First-principles data

Ti3TaN (Pm-3m) by MACE-MPA-0 (machine-learned potential) => E_form -0.72 eV per atom
MgZr₂Rh (P4mm), at p = 6 GPa by PBEsol+SOC => N(E) within ~0.2 eV of EF 0.486 states/eV per atom
ScLu₂AlO₆ (C2/m) by MACE-MPA-0+D3(BJ) (machine-learned potential) => mean atomic volume 11.0 A^3/atom
LaAlGa₂O₆ (R3̄) by SevenNet-0 (machine-learned potential) => elastic modulus C44 38.08 GPa, Hill-averaged Poisson ratio 0.317, longitudinal sound speed in the polycrystalline material 6.457 km s⁻¹, polycrystalline transverse sound velocity 3.342 km s⁻¹, Debye temperature derived from elastic moduli 476.8 K
W₂O₃ (R3̄c) by DFT-HSE06 => E_form -1.47 eV per atom
CrSbF₆ (R3̄) by DFT-PBEsol (remark: without LO-TO splitting) => top zone-centre optical mode 556 cm-1
PSe₂S₃F (P1) by rVV10 => mean atomic volume 24.4 A^3/atom
Ti8Fe3Ni (P422) by PET-OMat-S (machine-learned potential) => mean atomic volume 15.0 A^3/atom
Ag2SrO2 (C2/c) by RS-DDH+SOC => computed band-gap energy 3.02 eV
BaNbCuAs₂ (I4̄m2) by DFT-PBEsol => bulk modulus B 70 GPa
K2HSeI (P21/m) by TM => E_form -1.12 eV per atom
antiperovskite Sr₃SnO (Pm3̄m), under biaxial strain of +2.4% in the (001) plane by r2SCAN+SOC => strain energy 9.799 meV atom⁻¹, average in-plane stress (tensile positive) 2.304 GPa
MgZn₂O₃ (P3m1), under biaxial strain of +3% in the (0001) plane by DFT-r2SCAN => unit-cell edge length a 3.324 Å, lattice parameter c 7.697 Å, volumetric mass density 4.578 g cm⁻³, average nearest-neighbor distance ⟨dNN⟩ 1.985 Å, minimum first-shell coordination distance d_min of Zn 1.986 Å, maximum distance from Zn to its first-shell neighbors 2.011 Å
Zn₃Al₂O₆ (R3m) by DFT-PBEsol => zero-frequency electronic refractive index (directional average) 1.997
Nb₂TaMo₄ (R3m) by DFT-r2SCAN => ρph(300 K) in the ab plane 6.066 micro-ohm cm, c-axis resistivity due to electron-phonon scattering at 300 K 6.968 micro-ohm cm, λep 0.259, electronic mean free path at T = 300 K 15.31 nm
TiSTe (C2/m) by rVV10 => N(E) within ~0.2 eV of EF 0.350 states/eV per atom
ordered Zr₀.₅Ti₀.₅NbN₂ (Pmmm) by DFT-PBEsol => lowest optical-branch frequency at the BZ center (negative for an imaginary mode) 134.9 cm-1
InAgSe₂ (P2/m) by DFT-HSE06 => computed band-gap energy 0.63 eV [measured: InAgSe2 (chalcopyrite, I-42d): band gap 1.22 eV (300 K, optical absorption)]
PbHfO₃ (R3m) by DFT (LDA) => computed band-gap energy 2.98 eV [measured: PbHfO3 (perovskite, Pbam): band gap 3.4 eV (optical measurement)]
HfTi₂Rh₂NiAl₃ (Amm2) by AM05 => E_form -0.72 eV per atom
BeZnCd₂Se₄ (P4̄2m) by DFT-r2SCAN => E_form -0.78 eV per atom
CsNaPH (P3m1), at p = 1 GPa by SG4 => εs 9.9
CaTi₂Ir₂ (I4/mmm) by DFT-PBEsol => computed band-gap energy 0.00 eV
ZrTaNb₂ (Fm3̄m) by MACE-MPA-0 (machine-learned potential) (remark: without LO-TO splitting) => top zone-centre optical mode 151 cm-1